Computed values

PET-OMAD-S (machine-learned potential) gives hcp Ru (P63/mmc) (at 4.5 GPa) a G_Hill of 200.9 GPa, an aggregate Young's modulus Y (VRH) of 504.6 GPa, an elastic stiffness constant C11 of 612.2 GPa, an elastic stiffness constant C12 of 186.2 GPa, an elastic stiffness constant C13 of 208.8 GPa and an elastic stiffness constant C33 of 670.5 GPa. Measurements on Ru (P63/mmc) at ambient pressure find a shear modulus of 190.9 GPa (single crystal, 295 K) and a C13 of 175 GPa (single crystal, 295 K, picosecond acoustics). Measurements on Ru (hcp, P63/mmc) at ambient pressure find a Young's modulus of 413.8 GPa, a C11 of 562.6 GPa (single crystal, 298 K, adiabatic) and a C12 of 187.8 GPa (single crystal, 298 K, adiabatic). Measurements on Ru (hexagonal, P63/mmc) at ambient pressure find a C33 of 640.5 GPa (single crystal, 293 K, ultrasonic).

DFT-PBEsol predicts that cubic Zn3MgS4 (P-43m) has a G_Hill of 27.78 GPa, an aggregate Young's modulus Y (VRH) of 73.86 GPa, a maximum zone-centre phonon frequency ω_max of the modelled cell of 363.8 cm-1, an energy relative to the composition-weighted average of ZnS and MgS in their F-43m forms of 11.36 meV atom⁻¹, a Poisson's ratio from the Hill-averaged bulk and shear moduli of 0.329 and a longitudinal sound velocity vl (polycrystalline) of 5.496 km s⁻¹.